With r²SCAN, we obtain for the (111) spinel Cr2CuTe4 surface an E_surf of 0.63 J/m2. Calculations on Al6Zn8Cu3Ca2 (space group Cmcm, no. 63) with r²SCAN yield a V/N of 15.7 Å³ per atom. With r2SCAN, for the best-conducting or the mean polarisation, we obtain for Mg13GeO12 (space group R-3m, no. 166) an energy ħω_pl of the lowest plasma resonance (highest-conductivity or mean polarisation) of 1.68 eV. Calculations on PtNiS2Br2 (space group P-3m1, no. 164) (temperature: 300) with HSE06+D3 (remark: without scattering by spins) yield a κ_ph at 300 K along the most thermally conductive direction, from the BTE at the HSE06 level of 41.49 W m-1 K-1, an average lattice thermal conductivity without isotope scattering at 300 K from the Boltzmann transport equation using HSE06 of 28.79 W m-1 K-1, a κ_lat (a axis, 300 K, HSE06 BTE) of 41.49 W m-1 K-1, a HSE06 phonon thermal conductivity in the b direction at 300 K from Boltzmann transport theory of 41.49 W m-1 K-1 and a component of the lattice thermal conductivity tensor along c at 300 K (DFT-HSE06, BTE) of 1.25 W m-1 K-1. Calculations on Ag2Ge2Sb2Se5S (space group P2_1, no. 4) with r2SCAN with the gap of HSE06, with independent particles yield a largest principal refractive index at 1550 nm of 3.67. Calculations on MgRh2TiO6 (space group R3) with r2SCAN+U yield a relative weight of four-phonon processes in the scattering of heat-conducting phonons at 300 K (r2SCAN+U Boltzmann transport) of 3.3 % and a κ_lat/α_linear (300 K, r2SCAN+U) of 3.09 MW/m. With r²SCAN, we obtain for Ti2ZnN3 (space group R3m, no. 160) a magnetic moment per atom of 0.00 Bohr magnetons per atom. With r2SCAN+rVV10, we obtain for TiP2O6S (space group Fdd2) a bulk modulus of 73 GPa. Calculations on the (100) surface of In4GaN5 (space group P21) with r2SCAN+rVV10 yield an E_surf of 1.80 J/m2. With a learned potential, harmonic, on a structure that the potential relaxed and DFT didn't, we obtain for MoO3 (molybdenum trioxide) (space group P31c, no. 159) a lowest zone-center optical phonon frequency (MLIP, imaginary shown as negative) of 96 cm⁻¹, a MLIP highest zone-center phonon frequency without the non-analytical correction of 990 cm⁻¹, a lowest vibrational wavenumber among modes that double the unit cell (machine-learned force field, negative when imaginary) of 51 cm⁻¹, a most negative phonon frequency (MLIP, 0 if no imaginary modes) of 0 cm⁻¹, a maximum phonon frequency (machine-learning potential) of 990 cm⁻¹ and a MLIP-predicted mean phonon wavenumber of 418 cm⁻¹. In the lab, MoO3 (Pnma) shows a highest zone-centre phonon of 996 cm⁻¹ (298 K, b_u Mo-O stretch, infrared). With r2SCAN+rVV10, we obtain for Pt5Mg5Sb (space group P3m1, no. 156) a calculated density of 10.98 g/cc, an energy relative to competing phases of 53 meV/atom, an atomisation energy per atom of 4.66 eV/atom and an electronic DOS g(E_F) of 0.32 per eV per atom. With PBEsol, we obtain for Co5Mn4Li3Sb4 (space group P-43m, no. 215) a smallest principal value of the phonon-limited resistivity tensor at 300 K of 23.47 micro-ohm cm, an average phonon-limited current spin polarization of 100 %, a magnitude of the mean phonon-limited current spin polarization of 100 % and a largest phonon-limited transport spin polarisation along any direction of 100 %. With r2SCAN+U, we obtain for Mo2WO6 (space group Pbcn, no. 60) a calculated smallest direct band-gap energy E_g,dir of 1.73 eV and a calculated E_g^SOC of 1.52 eV. With r²SCAN, we obtain for the (110) half-Heusler SnCoTa surface (nonmagnetic calculation) an E_vac − E_VBM of 4.56 eV. With r²SCAN, we obtain for rock-salt yttrium monosulfide (space group Fm-3m, no. 225) a rigidity modulus of 49 GPa and an E of 126 GPa. Measurements on YS (Fm-3m) find a shear modulus of 48.88 GPa (NaCl type, polycrystal) and a Young's modulus of 125.5 GPa (single crystal, isotropic average of ultrasonic single-crystal elastic constants). With r²SCAN, we obtain for the (10-10) surface of WMoC2 (space group P-6m2) an E_surf of 3.72 J/m2. With PBEsol, we obtain for Al2RhSc (space group Cmcm, no. 63) a calculated density of 5.00 g/cc, an energy relative to competing phases of 52 meV/atom and an electronic DOS g(E_F) of 0.63 per eV per atom. With r²SCAN, we obtain for Sn3AgLa2 (space group P3m1, no. 156) a calculated density of 7.13 g/cc, an energy relative to competing phases of 89 meV/atom, an atomisation energy per atom of 4.07 eV/atom and an electronic DOS g(E_F) of 0.59 per eV per atom. With HSE06, we obtain for Ta2Sr4O9 (space group P-3c1, no. 165) a formation energy of -3.06 eV/atom. With AMSET without the carriers' screening of phonons (r2SCAN's bands fitted to HSE06's, with spin-orbit coupling), we obtain for In2S3 (space group P3112) (temperature: 300, bands: hse06, carriers: electrons, doping: 19) an n-type carrier mobility at 300 K computed with AMSET of 24 cm2/V·s, an electron drift mobility along the second-best axis at T = 300 K from AMSET of 27 cm2/V·s, a polar optical phonon (POP) fraction of intrinsic electron scattering at 300 K of 100 %, an electron POP scattering rate at 300 K (undoped crystal) of 117.9 per ps, an electron mobility at n = 10¹⁹ cm⁻³ and 300 K (AMSET) of 20 cm2/V·s and a σ (AMSET, n_e = 10¹⁹ cm⁻³, T = 300 K) of 33 S/cm. Experiment gives In2S3 (I41/amd) an electron mobility of 17.6 cm²/(V s) (n-type). Calculations on Nb5Si3 (pentaniobium trisilicide) (space group I4/mcm, no. 140) with anisotropic Eliashberg theory in r2SCAN yield a r2SCAN superconducting critical temperature from the anisotropic Eliashberg equations with any spin–orbit coupling (SOC) correction applied of 1.5 K. Calculations on Cu2PbO2 (space group C2/c, no. 15) (temperature: 300) with Boltzmann equation in PET-OMAD, on a structure that the potential relaxed and DFT didn't yield a relative coherence contribution to the lattice thermal conductivity at 300 K (BTE, machine-learned potential) of 13.17 %, a proportion of heat-carrying phonon scattering due to 4-phonon interactions at 300 K (Peierls-Boltzmann equation, machine-learning force field) of 30.2 %, a phonon mean free path at which the normalized cumulative κ_L reaches 0.5 (BTE with an MLFF, T = 300 K) of 5.2 nm, an a-axis lattice thermal conductivity at 300 K (BTE, machine-learned potential) of 1.27 W m-1 K-1, a lattice thermal conductivity κ_b at 300 K from BTE calculations with an ML potential of 1.38 W m-1 K-1 and a lattice thermal conductivity κ_L in the c direction at 300 K from the phonon BTE with a machine learning interatomic potential of 1.58 W m-1 K-1. Calculations on AlBeZnAgSe4 (space group I-4, no. 82) with HSE06 yield a formation energy of -0.81 eV/atom. Calculations on BeNH (beryllium imide) (space group P4/nmm, no. 129) with r2SCAN+rVV10 yield a calculated density of 1.88 g/cc, an energy relative to competing phases of -8 meV/atom and an atomisation energy per atom of 4.58 eV/atom.